rMS-RPBEl predicts that RuFeP₄ in No. 10 (+1% isotropic strain within the (001) plane) (remark: doubtful) has a directionally averaged hole effective mass (harmonic mean) of 0.676 m_0.
GGA-PBEsol predicts that Ti₂Ta₂Nb₂C₃ in No. 12 (-0.75% isotropic strain within the (001) plane) has a density of states N(E) averaged over approximately EF ± 0.2 eV of 0.442 states/eV per atom, a strain energy per atom of 1.984 meV per atom and an average of the two in-plane principal stresses (tension taken as positive) of -3.110 GPa.
r²SCAN predicts that Fe₃Ni₅ in No. 166 has a density of states N(E) averaged over approximately EF ± 0.2 eV of 0.826 states/eV per atom, a DOS spin polarization near EF of -66.53 % and a largest single-site spin moment (m_max) of 2.922 Bohr magnetons.
GGA-PBEsol predicts that Zn₂SeO in No. 115 has a stiffness matrix element C33 of 97.71 GPa, a stiffness matrix element C44 of 35.49 GPa, a Poisson's ratio (Voigt–Reuss–Hill average) of 0.352, a longitudinal wave velocity of the polycrystalline aggregate of 4.857 km/s, an isotropic aggregate VS of 2.324 km/s and a θD from the mean sound velocity of 306.7 K.
HSE06 predicts that In₂ScAl₅N₈ in No. 8 has a calculated Eg (direct) of 3.311 eV.
SevenNet-l3i5 (machine-learned potential) gives Nb₄Mo₃Ni₂ in No. 164 (under uniaxial strain of -2.25% in the [11̄00] direction, other dimensions fixed) a strain energy per atom of 6.242 meV per atom and a uniaxial stress (+ tensile, − compressive) of -5.741 GPa.
HSE06 gives Sn3PbO8 in Pm (+2% biaxial strain in the (001) plane, other dimensions held) a calculated E_gap of 1.51 eV.
r²SCAN gives Mo₄Cu₃ in No. 69 (under uniaxial strain of +3.6% in the [001] direction, other dimensions fixed) a density of states N(E) averaged over approximately EF ± 0.2 eV of 0.632 states/eV per atom and a uniaxial stress (+ tensile, − compressive) of 9.345 GPa.
Experiment gives CaTaN2 (R-3m) a formation enthalpy of -643.7 kJ/mol (powder, high-temperature oxide melt drop solution calorimetry). r²SCAN+SOC gives CaTaN2 in I41/amd (remark: doubtful: it includes the strain energy of another functional's geometry) a formation energy per atom of -1.23 eV/atom.
mBJ gives InSiO₃ in No. 162 (uniaxially strained by -3% along [11̄00]) a directionally averaged hole effective mass (harmonic mean) of 1.246 m_0.
r²SCAN gives Pt₂B in No. 58 (pressure: 8 GPa) a density of states N(E) averaged over approximately EF ± 0.2 eV of 0.216 states/eV per atom.
r²SCAN gives YNiS₃ in No. 62 (-1% isotropic strain within the (001) plane) a calculated E_gap of 0.00 eV.